compound	space group	measured	theory	result
WCoP2	P63/mmc	-	phonons alone in PBEsol, at 300 K	electron mean free path at 300 K 5.1 nm
CsCo₂As₂	I4/mmm, no. 139	-	r²SCAN, from the Fermi surface	mean plasma energy ħω_p 3.02 eV
CaPb₃I₈	R3̄m, no. 166	-	r²SCAN+rVV10	atomic volume 41.9 Å3/atom
Tm3ScNi8Sn4	Pm-3m	-	r²SCAN	crystal density 9.81 g/cm3; formation energy with respect to competing phases 38 meV atom⁻¹; density of states at the Fermi energy 0.62 per eV per atom
LiAgCl₂	Pmn2₁, no. 31	-	r²SCAN	crystal density 3.32 g/cm3; formation energy with respect to competing phases 25 meV atom⁻¹; cohesive energy (E_coh) 3.09 eV/atom
LiMg₂Ga₂	P4/mbm, no. 127	-	r²SCAN	solar absorptance αs (flat surface) 28 %; quasi-static Q_LSPR (−ε1/ε2) at 250 nm 1.70; reflectance R at λ = 250 nm 70 %; luminous transmittance in daylight (10 nm film) 15 %
KCu3S2	C2/m	band gap 1.46 eV (powder, UV-vis absorption)	HSE06	computed direct gap Eg^dir 1.62 eV
(NH₄)₂NaGaF₆	Fm3̄m, no. 225	-	at 0 K, the Pockels tensor	max. clamped EO coefficient rij 0.00 pm/V; largest clamped electro-optic figure of merit n³r/ε with ε along the field 0.00 pm/V; clamped (n³r)_max 0.0 pm/V